At the r2SCAN level, CaTh4(AsO4)6 (space group C2) shows a theoretical E_gap of 4.57 eV. According to HSE06, Nb2O9Pb3Zn (space group #8) has a theoretical E_gap of 3.45 eV. At the r2SCAN+rVV10 level, I6PbZr (space group #163) shows a theoretical E_gap of 2.07 eV. According to r2SCAN, C3In2Se6Zr6 (space group #176) has a theoretical E_gap of 0.00 eV. According to r2SCAN, Mg2Pt23Ti3 (space group #47) has a theoretical E_gap of 0.00 eV. According to HSE06, BaGa2O6Zr (space group #2) has a theoretical E_gap of 5.46 eV. According to HSE06, I2Na2SrTe (space group #129) has a theoretical E_gap of 2.81 eV. At the HSE06 level, BCsI4 (space group #216) shows a theoretical E_gap of 3.07 eV. At the an optimally tuned hybrid with spin-orbit coupling level, chalcopyrite CdSnP2 (space group I-42d) shows a theoretical E_gap of 1.14 eV. When CdSnP2 (I-42d) is measured, the band gap is 1.17 eV. According to r2SCANh, HgTi15O32 (space group P-1) has a theoretical E_gap of 1.49 eV. At the HSE06 level, Ba2CaMoO6 (space group Fm-3m) shows a theoretical E_gap of 3.46 eV. At the r2SCAN+rVV10 level, NaSe2Si (space group #10) shows a theoretical E_gap of 0.89 eV. At the HSE06 level, Ag2CuPO4 (space group P1) shows a theoretical E_gap of 1.63 eV. At the DD-RSH-CAM with spin-orbit coupling level, I3LiZn (space group #1) shows a theoretical E_gap of 4.36 eV. At the r2SCAN level, Cd8Mn4Ni9 (space group #83) shows a theoretical E_gap of 0.00 eV. According to HSE06, BaBiNO5 (space group #8) has a theoretical E_gap of 3.38 eV.